Simulation summary

Mg2Zn3O5 [R3m] (at 8 GPa) was studied in SevenNet-0 (machine-learned potential), where its V/N equals 11.7 Å3/atom.
orthorhombic Pb2HfSnO6 [Pmm2, #25] was studied in PBEsol, where its E_f equals -2.01 eV atom⁻¹.
In experiments on unstrained GeO2 (P42/mnm), the volume is 9.26 Å³/atom (diffraction). Within rigid-ion Morse (force field), rutile germanium dioxide [P42/mnm, #136] (-0.8% biaxial strain in the (001) plane) is found to have a V/N of 9.3 Å3/atom.
Within r²SCAN+rVV10, rhombohedral Ga6N5As [R32, #155] is found to have a crystal density of 5.125 g cm⁻³, a mean NN distance of 1.895 angstrom, an a of 5.769 angstrom and a mean first-shell distance at the Ga site of 1.873 angstrom.
Within optB88-vdW, hexagonal thorium monosilicide [P63/mmc, #194] (started as wurtzite) is found to have an average DOS within approximately ±0.2 eV of the Fermi level of 0.296 states/eV per atom and a Fermi-surface average of v_F of 2.774 10⁵ m/s.
tetragonal HfSnO4 [P-4m2, #115] was studied in GW (G₀W₀@PBE), where its computed smallest direct gap equals 3.043 eV.
As measured, unstrained K2NaGaAs2 (Ibam) has a volume of 27.31 Å³/atom (diffraction). K2NaGaAs2 [Ibam] (-3% biaxial strain in the (001) plane) was studied in PBEsol, where its V/N equals 25.8 Å3/atom.
Within RPBE, cubic SrZrFe4 [F-43m, #216] (spins ferromagnetic) (remark: doubtful: it includes the strain energy of another functional's geometry) is found to have an E_f of 0.27 eV atom⁻¹.
tetragonal lithium aluminate [P41212, #92] was studied in PBEsol, where its static relative permittivity equals 6.1.
NaBi2 [Fd-3m] was studied in PET-OMAD-S (machine-learned potential), where its bulk modulus equals 34 GPa.
Within PET-OMat-S+D3(BJ) (machine-learned potential), rhombohedral ScInGa2O6 [R3, #146] (R3 order with 75% unlike pairs) is found to have a total energy minus that of the R3 configuration in which 25% of pairs are unlike of 15.40 meV/atom.
Within HSE06, Pb6SnS7 [R-3] (-2% uniaxial strain along [11-20]) is found to have a computed smallest direct gap of 0.504 eV.